Within HSE06 hybrid DFT, the (11-20) surface of cesium strontium bismuth bromide CsSrBiBr₆ [P312] (7.6 Å film) is found to have a calculated smallest direct gap of 4.396 eV.
As measured, Cu2SiS3 (Cc) has a band gap of 2.56 eV (powder). monoclinic Cu2SiS3 [Cc] was studied in HSEsol, where its calculated smallest direct gap equals 2.409 eV.
Within HISS, the (100) surface of cadmium tin telluride CdSn₄Te₅ [I4] (9.8 Å film) is found to have a calculated smallest direct gap of 1.035 eV.
Within HSE06+D3(BJ), ZrS₂Br₂ [P-1] is found to have a calculated smallest direct gap of 2.333 eV and a hole mass (harmonic mean over directions) of 1.574 m_e.
Within HISS, a 2D form of Hf₂SnS₅Se [Cm] (1 layer) is found to have a calculated smallest direct gap of 2.527 eV.
Within vdW-DF2, Y₂CI₂ [R-3m] is found to have a calculated smallest direct gap of 0.899 eV.
a (100)-oriented Na₂ZnPH surface [P2₁/m] (12.0 Å film) was studied in HSE06 hybrid DFT, where its calculated smallest direct gap equals 1.606 eV.
a (010)-oriented ordered BaSe₀.₅Te₀.₅ surface [Pmmn] (10.2 Å film) was studied in DFT (PBEsol), where its calculated smallest direct gap equals 1.555 eV.
The (010) surface of barium palladium chloride BaPdCl₄ [Pbcn] (12.4 Å film) was studied in HSE06 hybrid DFT, where its calculated smallest direct gap equals 3.203 eV.
Within HSE06 hybrid DFT, a (10-10)-oriented Cs₃ClBr₂ surface [P-3m1] (17.4 Å film) is found to have a calculated smallest direct gap of 4.585 eV.
Within HISS, a (11-20)-oriented ordered ZnS₀.₂₅Se₀.₇₅ surface [P3m1] (3.9 Å film) is found to have a calculated smallest direct gap of 4.250 eV.
A 2D form of HfSeTe [Cm] (1 layer) was studied in HSE06+D3(BJ), where its calculated smallest direct gap equals 0.492 eV.
Within HSE06 hybrid DFT, a (11-20)-oriented Zn₅SSe₃Te surface [R3m] (6.0 Å film) is found to have a calculated smallest direct gap of 2.858 eV.
When bulk MgTiO3 (geikielite, R-3) is measured, the band gap is 3.7 eV. The (100) surface of magnesium titanium oxide MgTiO₃ [P-1] (20.1 Å film) was studied in HSE06 hybrid DFT, where its calculated smallest direct gap equals 5.261 eV.
The (001) surface of K4InBr5 [I4/m] (9.8 Å film) was studied in HSE06 hybrid DFT, where its calculated smallest direct gap equals 3.995 eV.
Within HSE06 hybrid DFT, a (100)-oriented alpha-Na₂UO₄ surface (11.4 Å film) is found to have a calculated smallest direct gap of 3.593 eV.